Computed values

cesium tin(IV) iodide (Cs2SnI6) (space group Fm-3m), +1.5% (001) biaxial strain, out-of-plane dimension fixed | PET-MAD-S 1.6 (machine-learned potential) | E(ε) − E(0): 1.280 meV/atom | mean in-plane stress (negative in compression): 0.308 GPa
AuCrS2 (space group P-3m1) | GGA-PBE | volume: 17.3 Å³ per atom [measured: AuCrS2 (R3m): volume 18.78 Å³/atom (diffraction)]
NaMoO3 (space group Pm-3m) | r²SCAN (remark: doubtful) | density of states N(E) averaged over approximately EF ± 0.2 eV: 0.208 states/eV per atom
Sc2Sn2S5, nanosheet, using the Sc2Ge2S5 cell parameters | r²SCAN | avg. NN distance rNN: 2.664 Å | height difference Δz between the highest and lowest atoms: 13.15 Å | mean Sn-site bond distance (CN = 6): 2.856 Å
CaNd2FeO6 (space group R-3) | GGA-PBEsol | density: 6.452 g/cm³ | avg. NN distance rNN: 2.011 Å | a-axis length: 5.747 Å | lattice parameter c: 12.97 Å | mean Nd-site bond distance (CN = 6): 2.391 Å
Ba2SrSi6N2O12 (space group P3), pressure: 12 GPa | r²SCAN | volume: 11.9 Å³ per atom
PbSiGe2 (space group P2) | PET-OMat-S (machine-learned potential) | VRH shear modulus G: 16.07 GPa | Young's modulus (Voigt–Reuss–Hill average): 43.67 GPa | Poisson's ratio (Hill): 0.359 | aggregate compressional wave velocity VP: 3.202 km s⁻¹ | isotropic aggregate VS: 1.501 km s⁻¹ | θD from the mean sound velocity: 179.1 K
In4AlAs5 (space group I-4) | SevenNet-0 (machine-learned potential) | min. optical phonon freq. at Γ (imag. as negative): 61.82 cm⁻¹
NiCuAl2 (space group P-6m2), on the lattice of AgCuAl2 | RPBE (remark: doubtful) | ⟨vF⟩: 5.538 10⁵ m/s
Ca3GeO (space group Imma) | TPSS | theoretical band gap: 0.17 eV [measured: band gap 0.8 eV (powder, diffuse reflectance)]
Sb4Se3Te3 (space group Pmn21), +0.5% biaxial strain in the (010) plane | DFT-LDA | theoretical band gap: 0.27 eV [measured: unstrained Sb2Se1.5Te1.5 (alloy): optical gap 0.09 eV (optical properties)]
HgZnS2 (space group P3m1) | Stillinger-Weber (force field) (remark: without LO-TO splitting) | highest-frequency Γ mode without LO–TO splitting: 450 cm⁻¹
magnesium chromite (MgCr2O4) (space group Cmc21), +0.5% axial strain in the [001] direction | GGA-PBE (remark: doubtful) | direction-averaged hole mass mh (harmonic mean): 8.611 m0
Nb2S5 (space group P2/m) | r²SCAN (remark: doubtful: it includes the strain energy of another functional's geometry) | E − E(C2/m): 52.05 meV/atom
trirutile-type Al2TeO6 | PBEsol+D3 | theoretical direct band gap: 1.717 eV
NbTiO4 (space group P4/mmm), uniaxial [001] strain of +1.6%, laterally clamped | GGA-PBEsol | magnetization M: 0.16 μB per atom